CoSn-type RhPb by r2SCANh => formation energy -0.24 eV/atom; vs experiment: formation enthalpy -33 kJ/mol (high-temperature direct synthesis calorimetry)
MgO (magnesium oxide) (space group Fm3̄m) by RPBE => static dielectric constant 12.0; vs experiment: static permittivity 9.8 (at 10 GHz)
Nowotny–Juza LiCdP, at the r2SCAN geometry by TASK => calculated least direct gap 1.87 eV; vs experiment: band gap 1.3 eV (half-Heusler)
D03 Fe₃Ga by PBE0 => volume 12.9 Å³/atom; vs experiment: Fe3Ga (Pm-3m): volume 12.45 Å³/atom (diffraction)
spinel zinc gallate (space group Fd3̄m) by optB86b-vdW => formation energy -1.92 eV/atom
dolomite calcium magnesium carbonate by MS2 => bulk modulus 97 GPa; vs experiment: bulk modulus 95 GPa (dolomite)
β-pyrochlore CsOs₂O₆ by PBE+D3 => formation energy -1.26 eV/atom
C15 ScAl2 (space group Fd-3m) by r2SCAN0 => formation energy -0.54 eV/atom; vs experiment: formation enthalpy -141.6 kJ/mol (reaction calorimetry)